Simulation summary

rhombohedral Cs5H4F [#166] by r2SCAN+D3(BJ) (remark: without LO-TO splitting) -> top zone-centre optical mode 737 cm^-1
Cs3Au2Br [Immm] by LDA (remark: without LO-TO splitting) -> top zone-centre optical mode 104 cm^-1
tetragonal Ta2AuMg intermetallic [#123] by HSE06 (remark: without LO-TO splitting) -> top zone-centre optical mode 287 cm^-1
tetragonal Cd2SeTe [#122], P = 1 GPa by r²SCAN (remark: without LO-TO splitting) -> top zone-centre optical mode 186 cm^-1
tetragonal LuCoBN [#129] by HSE06 (remark: without LO-TO splitting) -> top zone-centre optical mode 934 cm^-1
monoclinic Al2PSb [#8] by r²SCAN (remark: without LO-TO splitting) -> top zone-centre optical mode 418 cm^-1
Ag3Tl2BiO6 [C2/m], +1.6% biaxial strain in the (100) plane by r²SCAN (remark: without LO-TO splitting) -> top zone-centre optical mode 528 cm^-1
Hg4ZnSe2Te3 [R3m] by Stillinger-Weber (force field) (remark: without LO-TO splitting) -> top zone-centre optical mode 289 cm^-1
tetragonal SnGeS4 [#112] by PET-OMat-S (machine-learned potential) (remark: without LO-TO splitting) -> top zone-centre optical mode 387 cm^-1
beta-GaS [#194] by optB88-vdW (remark: without LO-TO splitting) -> top zone-centre optical mode 357 cm^-1; vs lab value: highest zone-centre phonon = 359 cm⁻¹ (layered hexagonal, Raman spectroscopy)
tetragonal NbPd2Al intermetallic [#123], P = 6 GPa by HISS (remark: without LO-TO splitting) -> top zone-centre optical mode 327 cm^-1
rhombohedral PbGeSi3 [#160] by r²SCAN (remark: without LO-TO splitting) -> top zone-centre optical mode 466 cm^-1